crystal; space group; method; remark; result; measured
mercury arsenide HgAs2; P-3m1; HSE06; -; computed direct band gap 1.43 eV; -
lithium zirconium oxide Li2ZrO3; C2/m; r2SCAN+rVV10; -; computed direct band gap 4.74 eV; Li2ZrO3 (C2/c): smallest direct gap 5.5 eV (powder, UV-vis diffuse reflectance)
LiEr3SiS7; P63; HSE06; 4f levels left out; computed direct band gap 3.56 eV; -
Rb3BP2; C2/c; HSE06; -; computed direct band gap 2.59 eV; -
LiPCl6; R-3; r2SCAN+rVV10; -; computed direct band gap 2.32 eV; -
Ba(N3)2; C2/m; HSE06; -; "computed direct band gap 4.64 eV; density ρ 2.88 g/cm3; decomposition energy (negative if stable) 118 meV per atom"; Ba(N3)2 (P21/m): density 3.22 g/cm³
lithium beryllium fluoride LiBeF3; Cc; HSE06; -; computed direct band gap 9.95 eV; -
mercury aluminum oxide HgAl2O4; Fd-3m; r2SCAN+rVV10; -; computed direct band gap 1.85 eV; -
lithium yttrium silver phosphide LiYAg2P2; P-3m1; HSE06; -; computed direct band gap 1.37 eV; -
potassium sodium beryllium fluoride KNaBe2F6; C2/c; HSE06; -; computed direct band gap 9.79 eV; -
H-LaBO3; P21/m; HSE06; -; computed direct band gap 6.55 eV; -
beryllium chromium fluoride BeCrF6; R-3; r2SCAN+U; -; computed direct band gap 1.12 eV; -
potassium lithium gold phosphide K3LiAu2P2; C2/m; HSE06; -; computed direct band gap 1.40 eV; -
potassium yttrium scandium oxide K2YScO4; C2/m; HSE06; -; computed direct band gap 5.47 eV; -
manganese zinc arsenide Mn2ZnAs2; C2/m; HSE06; -; computed direct band gap 1.19 eV; -
ZnIn2Te4; I-4; HSE06; -; computed direct band gap 1.73 eV; smallest direct gap 1.87 eV (reflectivity)
ordered PdI0.5Cl1.5; P1; HSE06; -; computed direct band gap 1.70 eV; -
tungsten oxide WO3; P4/nmm; HSE06; -; "computed direct band gap 1.76 eV; density ρ 6.94 g/cm3; decomposition energy (negative if stable) 8 meV per atom"; WO3 (P21/c): smallest direct gap 3.5 eV (direct optical gap, photoelectrochemical), density 7.27 g/cm³ (X-ray density)
ScTeCl; Pmmn; r2SCANh; -; "computed direct band gap 1.52 eV; density ρ 3.85 g/cm3"; -
CuSbSe2; Cmc21; HSE06; -; computed direct band gap 0.93 eV; -
sodium zinc phosphide NaZnP; Pnma; HSE06+D3; -; "computed direct band gap 2.09 eV; density ρ 3.97 g/cm3"; -
CuIn2Ge2P5; C2; r2SCAN; -; computed direct band gap 0.77 eV; -
intermetallic Rb3Ga5Al4; I-4m2; HSE06; -; computed direct band gap 0.55 eV; -
hafnium tin oxide HfSnO3; R-3; HSE06; -; "computed direct band gap 4.51 eV; computed band gap including spin-orbit coupling 3.57 eV; density ρ 5.96 g/cm3; decomposition energy (negative if stable) 102 meV per atom"; -